Simulation summary

MgTlInZnF6 in F-43m | AM05+U | CBM effective mass 0.43 m_0
LaTiBN in No. 129 | r²SCAN+rVV10 | mean atomic volume 15 Å^3/atom
Pb₅Se₄Te in No. 12, uniaxial strain ∥ [001]: -0.75% | HSE06 | a-axis lattice constant 14.63 angstrom | b lattice parameter 4.422 angstrom | length of lattice vector c 10.73 angstrom | density ρ 8.109 g/cc | average nearest-neighbor distance 3.082 angstrom | shortest Te–X distance (X in the first shell) 3.196 angstrom
ZrTi2Se6 in P-3m1, -2.4% uniaxial strain along [1-100] | HSE06+D3(BJ) | electronic DOS in a window of about ±0.2 eV centered on the Fermi energy 0.095 states/eV per atom | E_strain 4.622 meV per atom | uniaxial tensile stress (negative in compression) -2.835 GPa
Au₂N₂C₂SO in No. 6 | r²SCAN+D3(BJ) | ε(0) 5
ZrSiN₂O in No. 9 | r²SCAN | density ρ 3.526 g/cc | average nearest-neighbor distance 1.727 angstrom | a-axis lattice constant 10.10 angstrom | b lattice parameter 5.701 angstrom | length of lattice vector c 5.346 angstrom | β (conventional cell) 91.12 °
Ba2CdO3 in P-3m1 | LDA (VWN) | computed min. direct gap 2.264 eV
Cs₂VOF₅ in No. 107 | r²SCAN+D3(BJ)-ATM (remark: without LO-TO splitting) | highest phonon wavenumber at q = 0 (without LO–TO splitting) 964 1/cm
intermetallic TiMo₂Al in No. 216 | r²SCAN | mean atomic volume 16 Å^3/atom
SiP in No. 164, (0001) biaxial strain, ε = -0.5% | rev-vdW-DF2 | mean atomic volume 20 Å^3/atom; vs experimental value: unstrained SiP (Cmc21): volume = 20.64 Å³/atom (293 K, diffraction)
lanthanum iridium germanide LaIrGe₃ in No. 107 | N12 | lowest q = 0 optical phonon frequency ν_opt (minus sign if imaginary) 98.43 1/cm
Ga₃Al₂N₄P in No. 160, (101̄0) biaxial strain, ε = +1% | r²SCAN | lowest q = 0 optical phonon frequency ν_opt (minus sign if imaginary) 72.25 1/cm